DFT results

Pt₂Pd₈Bi (100) [C2/m], 20.7 Å thick; GGA-PBEsol; surface energy per unit area 2.24 J/m²
Nb₂W₂Mo (110) [Fmm2], 5.2 Å thick; r2SCAN+SOC; work function 4.01 eV
UFe₂CSi [Cmcm]; GGA-PBEsol; unit-cell edge length a 3.667 Å; b-axis lattice constant 10.59 Å; lattice parameter c 6.433 Å
InSn₂Se₄ (110) [I4̄2d], 3.5 Å thick; HSE06 hybrid DFT (remark: doubtful); work function 5.18 eV
Rb₂K₂HgP₂ [R3̄m], In_Hg defect, 1 of 4 replaced; Hartree-Fock (remark: doubtful); total spin magnetic moment of the cell 1 μ_B
MnSeF [P3m1], two-dimensional crystal, thickness of 4 layers; r2SCAN meta-GGA; calculated energy gap 0.00 eV
NiNbP₂ [P6₃/mmc], Ta_Nb defect, 1 of 8 replaced; GGA-PBEsol; substitution energy 0.23 eV
InSnTe, Sb_Sn defect in a sheet, 1 of 8 replaced; SG4; substitution energy 0.53 eV
PdAu₂Zn₆ (100) [C2/m], 12.5 Å thick; r2SCAN meta-GGA; surface energy per unit area 1.24 J/m²
Ag₇Al [P1̄], neutral Bᵢ defect, cell size N_atoms = 24; DFT-LDA; density of states within about 0.4 eV of the Fermi energy 0.259 states/eV per atom
stannite Cu₂CdSiTe₄ [I4̄2m]; HSE06 hybrid DFT; calculated largest gap near EF 1.233 eV; calculated highest occupied to lowest unoccupied eigenvalue gap 1.233 eV
Pt₂SSe₃, neutral V_Pt defect (next to 2 S and 4 Se) in a sheet, cell size N_atoms = 24; TM; IP 5.31 eV
Ti₆TlSnC₂ [Fm3̄m]; MACE-MPA-0 (machine-learned potential); atomic volume 15.0 Å^3/atom
Cs₂PbSn₂Te₄ [C2/m], neutral Pbᵢ defect, cell size N_atoms = 27; HSE12; calculated largest gap near EF 0.998 eV; calculated highest occupied to lowest unoccupied eigenvalue gap 0.998 eV
Ti3Ir2Zn3 [P-62m], neutral Zn interstitial, 24-atom cell, from the pure elements; mBEEF (remark: doubtful: it includes the strain energy of another functional's geometry); defect formation enthalpy ΔHf -0.37 eV
LuNiIn [P6̄2m]; GGA-PBEsol; density of states within about 0.4 eV of the Fermi energy 0.653 states/eV per atom
Cu, Ga_Cu defect, 1 of 27 replaced; GGA-PBEsol; substitution energy -0.56 eV
YbVO₄ [I4₁/amd]; r2SCAN meta-GGA (remark: doubtful: the run may have ended in a false, metastable or unconverged electronic or spin state); calculated energy gap 0.00 eV; vs experiment: optical gap = 3.79 eV (at an unstated temperature, by optical absorption, on a single crystal)
Sr₂ScO₃F (100) [P4/nmm], 10.1 Å thick; HSE06 hybrid DFT; calculated energy gap 3.75 eV; vs experiment: bulk Sr2ScO3F (K2MgF4-type layered perovskite, I4/mmm): band gap = 5.38 eV (powder, diffuse reflectance spectroscopy)
Ba₈Sr₆Ir [R3̄], Rb_Ba defect (12-fold site), 1 of 16 replaced; OFR2; density of states within about 0.4 eV of the Fermi energy 1.307 states/eV per atom
ScRh₄ (110) [I4/m], 8.6 Å thick; HSE06 hybrid DFT; density of states within about 0.2 eV of the Fermi energy 0.759 states/eV per atom
SrVO₃ (010) [P2₁/m], 4.0 Å thick; HSEsol; net magnetization 0.20 Bohr magnetons per atom
SnSiGe₂ [P3m1], Bi_Sn defect (next to 4 Ge), doped with 12.5% bismuth; rev-vdW-DF2; density of states within about 0.4 eV of the Fermi energy 0.186 states/eV per atom
CsK₃Sc₄Te₈ [Imm2]; r2SCAN meta-GGA; atomic volume 33.7 Å^3/atom
WPO₅ [C2/c], N_O defect (site 3 of 3), 1 of 20 replaced; r2SCAN meta-GGA; density of states within about 0.4 eV of the Fermi energy 0.357 states/eV per atom
TiMo₂Si₅Ge [C2]; HSE06 hybrid DFT; formation energy -0.47 eV per atom
Ba2In5Ga3 [C222], Cd substituting for In (site 2 of 4), 1 in 15; r2SCAN meta-GGA; substitution energy 0.06 eV
Pb₅SSe₂Te₂ [I4mm]; PET-OMat-S (machine-learned potential); atomic volume 32.1 Å^3/atom
NaBiHf₂O₆ [C2/m], Nb_Hf defect, 1 of 6 replaced; r2SCAN+D3(BJ); total spin magnetic moment of the cell 1 μ_B
FeCoAl [P3m1], neutral Fe-on-Co antisite (8-fold site), 36-atom cell; r2SCAN meta-GGA (remark: doubtful: a reported test of magnetic order or of stability may not show what is said of it); density of states within about 0.4 eV of the Fermi energy 0.560 states/eV per atom; spin polarization near the Fermi level -34.07 %; total spin magnetic moment of the cell 41.87 μ_B
ScFe₂Al₄ [I4/mmm], neutral V_Sc defect, cell size N_atoms = 28; HSE06 hybrid DFT; density of states within about 0.4 eV of the Fermi energy 0.328 states/eV per atom; spin polarization near the Fermi level -23.49 %; total spin magnetic moment of the cell 18.38 μ_B; max. atomic spin moment ms 2.776 μ_B
AuSb₄Te₇ [P3̄m1], Bi_Sb defect (site 2 of 2), 1 of 12 replaced; HSE06+D3(BJ); density of states within about 0.4 eV of the Fermi energy 0.264 states/eV per atom